DFT results

In the lab, BaAl2Si2O8 (P21/c) shows a volume of 14.35 Å³/atom (diffraction). We ran DFT (PBEsol) on alpha-hexacelsian (BaAl<sub>2</sub>Si<sub>2</sub>O<sub>8</sub>) and found that its volume is 14.6 Å^3/atom.
We ran DFT (r2SCAN) on Zn3GaAlO6 [R3m] and found that its E<sub>form</sub> is -2.03 eV/atom.
When Mg<sub>2</sub>Y<sub>6</sub>Ga<sub>3</sub>Si [I4mm, no. 107] is calculated with HSE12+SOC, the density of states within about 0.4 eV of the Fermi energy is 0.431 states/eV per atom.
We ran AM05 on Ac<sub>4</sub>N<sub>2</sub>Te<sub>3</sub> [C2/m, no. 12] and found that its hole effective mass m<sub>h</sub>* harmonically averaged over directions is 1.188 mₑ.
We ran PBEsol+DMFT on MnPt5 [Cmmm] (-2% biaxial strain in the (010) plane) and found that its max. long-lived d moment (PM state) is 3.994 μB and its largest unscreened (instantaneous) d-shell local moment is 4.097 μB.
We ran r2SCAN0 on ordered CdSe<sub>0.2</sub>Te<sub>0.8</sub> [R3m, no. 160] and found that its volume is 33.5 Å^3/atom.
When V<sub>4</sub>MoAl [P4/mmm, no. 123] is calculated with PET-MAD-S 1.6 (machine-learned potential), the K<sub>0</sub> is 154 GPa.
When HfZr<sub>2</sub>BC [C2/c, no. 15] is calculated with hybrid DFT (HSE06), the density of states within about 0.4 eV of the Fermi energy is 0.329 states/eV per atom, the G<sub>VRH</sub> is 109.2 GPa, the VRH-averaged elastic modulus E is 265.7 GPa, the highest Γ-point phonon frequency of the simulation cell is 618.8 cm⁻¹, the enthalpy of mixing ΔH<sub>mix</sub> from the Immm end members HfZr<sub>2</sub>C<sub>2</sub> and HfZr<sub>2</sub>B<sub>2</sub> is -7.301 meV atom⁻¹ and the Hill-averaged Poisson ratio is 0.216.
When Cd5MgS4Se2 [Pmm2] is calculated with LC-ωPBE, the theoretical band gap E<sub>g</sub> is 7.05 eV.
We ran hybrid DFT (HSE06) on Ag<sub>2</sub>GaBTe<sub>3</sub>Se [P1, no. 1] (remark: doubtful: it includes the strain energy of another functional's geometry) and found that its enthalpy of mixing ΔH<sub>mix</sub> from the I-4 end members Ag<sub>2</sub>GaBSe<sub>4</sub> and Ag<sub>2</sub>GaBTe<sub>4</sub> is 8.612 meV atom⁻¹.
We ran DFT-LDA on NbCoSn half-Heusler (remark: without LO-TO splitting) and found that its maximum zone-center phonon frequency (no LO-TO splitting) is 265 cm⁻¹.
We ran hybrid DFT (HSE06) on Pb4SiGe3 [Pmm2] and found that its theoretical band gap E<sub>g</sub> is 0.00 eV.
When Ti<sub>2</sub>NbAl<sub>9</sub> [P-3m1, no. 164] is calculated with DFT (PBEsol), the E<sub>form</sub> is -0.34 eV/atom.
When Rb<sub>2</sub>NaLi<sub>3</sub>H<sub>6</sub> [C2, no. 5] is calculated with DFT (PBEsol), the volume is 14.1 Å^3/atom.
We ran optB88-vdW on Hf2SnS2Se4 [P3m1] (-3% biaxial strain in the (0001) plane) and found that its volume is 23.8 Å^3/atom.
In experiments on unstrained SiO2 (phase not stated), the static permittivity is 4 (298 K). We ran DFT (r2SCAN) on SiO<sub>2</sub> [C222<sub>1</sub>, no. 20] (under +2.4% shear between [100] and [010]) and found that its static dielectric constant ε<sub>0</sub> is 3.9.
When Sc<sub>2</sub>NiZn [Amm2, no. 38] is calculated with DFT (PBEsol), the min. optical phonon freq. at Γ (imag. as negative) is 134.3 cm⁻¹.
In experiments on unstrained MgAl2O4 (cubic spinel, Fd-3m), the highest zone-centre phonon is 768 cm⁻¹ (single crystal, confocal Raman). When normal spinel MgAl<sub>2</sub>O<sub>4</sub> (uniaxial strain ∥ [111]: -1.2%) is calculated with DFT (PBEsol) (remark: without LO-TO splitting), the maximum zone-center phonon frequency (no LO-TO splitting) is 748 cm⁻¹.
We ran DFT (PBEsol) on PdAgO<sub>2</sub> [P6<sub>3</sub>/mmc, no. 194] and found that its E<sub>form</sub> is -0.29 eV/atom.
Experiment gives Bi2S3 (Pnma) a volume of 24.91 Å³/atom (diffraction). When bismuthinite (Bi<sub>2</sub>S<sub>3</sub>) [Pnma, no. 62] is calculated with rVV10, the volume is 26.0 Å^3/atom.
When PdAuNi<sub>2</sub>Sn<sub>8</sub> [I4/mmm, no. 139] is calculated with hybrid DFT (HSE06), the volume is 21.9 Å^3/atom.
We ran DFT (PBEsol) on Ba<sub>2</sub>BiSbO<sub>2</sub>Te<sub>3</sub> [Cm, no. 8] and found that its G<sub>VRH</sub> is 20.50 GPa, its VRH-averaged elastic modulus E is 51.51 GPa, its highest Γ-point phonon frequency of the simulation cell is 540.6 cm⁻¹, its enthalpy of mixing ΔH<sub>mix</sub> from the C2/m end members Ba<sub>2</sub>Bi<sub>2</sub>O<sub>2</sub>Te<sub>3</sub> and Ba<sub>2</sub>Sb<sub>2</sub>O<sub>2</sub>Te<sub>3</sub> is -0.320 meV atom⁻¹, its Hill-averaged Poisson ratio is 0.256 and its isotropic aggregate V<sub>P</sub> is 3.096 km/s.
When VO2 (monoclinic, P21/c) is measured, the band gap is 0.7 eV (low-temperature semiconducting phase). We ran TPSS on paramontroseite VO<sub>2</sub> and found that its theoretical band gap E<sub>g</sub> is 0.00 eV.
When ordered NiGa<sub>0.5</sub>Al<sub>0.5</sub> [P4/mmm, no. 123] is calculated with MACE-MPA-0 (machine-learned potential), the volume is 12.2 Å^3/atom.